NaCoO2 (sodium cobalt oxide) (space group P4/nmm, No. 129) was studied in r2SCAN meta-GGA (remark: not the ground state; doubtful: two programs disagree under PBEsol; without LO-TO splitting), where its top zone-centre optical mode equals 806 1/cm. As measured, NaCoO2 (R-3m) has a highest zone-centre phonon of 586 cm⁻¹ (powder, Raman scattering). Within r²SCAN+D3(BJ)-ATM, RbPdO6Br (space group P312, No. 149) (remark: without LO-TO splitting) is found to have a top zone-centre optical mode of 670 1/cm.